Within r²SCAN, BNbO4 (F-43m) (+1% biaxial strain parallel to (001)) is found to have a calculated Eg of 4.87 eV.
Within HSE, indium monophosphide (P42/mnm) is found to have a calculated Eg of 1.52 eV. Measurements on InP (F-43m) find a band gap of 1.3 eV (p-type).
Within r²SCAN, Cu2GeS2Se (Imm2) (+0.5% biaxial strain parallel to (001)) is found to have a calculated Eg of 0.00 eV.
In3AlAs2Sb2 (Cmm2) (+0.5% uniaxial strain along [010]) was studied in CAM-B3LYP, where its calculated Eg equals 2.75 eV.
Within r2SCAN+rVV10, ordered W0.5Mo0.5S2 (P-6m2) is found to have a calculated Eg of 0.99 eV. Experimentally, W0.5Mo0.5S2 (alloy, P63/mmc) has a band gap of 1.4 eV (photoluminescence at ambient conditions).
Within HSE, Na3O3Sc (Pm-3m) is found to have a calculated Eg of 3.70 eV.
AlF6LiRb2 (P-3m1) was studied in DFT-LDA, where its calculated Eg equals 7.42 eV.
Within HSE, Ir3MoRu3Ti (P4mm) (in the TiMoRu3Ni3 lattice) is found to have a calculated Eg of 0.00 eV.
Within DFT-LDA, AgBS2 (C2/c) is found to have a calculated Eg of 1.25 eV.
Within revTPSS, Al2Ni3Ta (P4/mmm) is found to have a calculated Eg of 0.00 eV.
Within LMBJ, GeK2MgSe4 (I-42m) ((110)-plane biaxial strain: +3.6%, cell clamped out of plane) is found to have a calculated Eg of 2.77 eV.
Within HSE03, C54 titanium digermanide (+1% biaxial strain parallel to (001)) is found to have a calculated Eg of 0.00 eV. As measured, unstrained TiGe2 (Fddd) has a band gap of 0 eV (metallic, no gap).
chalcopyrite silver gallium ditelluride (-3% biaxial strain parallel to (110)) was studied in HLE17, where its calculated Eg equals 0.99 eV. Measurements on unstrained AgGaTe2 (I-42d) find a band gap of 1.36 eV.
Within HSE, Be3SeTe3Zn (Pm) is found to have a calculated Eg of 2.29 eV.
Al3InS6 (Cm) (+3% biaxial strain in the (001) plane, other dimensions held) was studied in HSE, where its calculated Eg equals 3.55 eV.
Within r2SCAN+D3(BJ)-ATM, GaInSSe2 (Cc) is found to have a calculated Eg of 1.50 eV.